With r2SCAN, we obtain for HgNb2O6 [Pbcn] a net spin moment of 0.00 Bohr magnetons per atom.
Calculations on a CrRu3Al2(11-20) slab [P-3m1] with r2SCAN yield a surface energy γ of 2.45 J/m2.
Calculations on YMo4Fe8 [I4/mmm] with r2SCAN yield a largest atom-resolved magnetic moment of 2.80 μB, a saturation magnetic polarisation Js of 1.13 T, a Fermi-level spin polarization magnitude of 8 % and an energy gain of the FM state over the most stable alternative spin configuration of 110 meV per magnetic atom.
With r2SCAN+rVV10, we obtain for NiTi2Te5 [P63/mmc] an atomic volume of 24.6 Å^3/atom.
With r2SCAN, we obtain for Ba4Bi2O9 [P21/c] (remark: the crystal is unstable) a decomposition energy per O2 released of 1.62 eV per molecule.
With r2SCAN, we obtain for TaB6 [P-3m1] an E_form of -0.19 eV/atom.
Calculations on tetragonal indium monotelluride [I4/mcm] with r2SCAN+rVV10 yield an atomic volume of 32.0 Å^3/atom. In experiments on InTe (Fm-3m), the volume is 29.22 Å³/atom (diffraction).
With r2SCAN+rVV10, we obtain for Pd4S5 [C2/m] a calculated VBM–CBM gap of 0.09 eV.
Calculations on Ni3Fe2TiO8 [P2] with r2SCAN+U yield an atomic volume of 10.6 Å^3/atom.
Calculations on BaAlSn3 [Cm] with r2SCAN yield an atomic volume of 31.3 Å^3/atom.
With r2SCAN, we obtain for Mg2Ta2O5 [C2/m] a D_calc of 8.44 g/cm³, an energy relative to the most stable decomposition products of 136 meV atom⁻¹ and a cohesive energy of 6.42 eV/atom.
With r2SCAN, we obtain for CaRu2As2 [I4/mmm] a D_calc of 7.19 g/cm³, an energy relative to the most stable decomposition products of -85 meV atom⁻¹, a cohesive energy of 4.82 eV/atom and a N(EF) of 0.27 per eV per atom.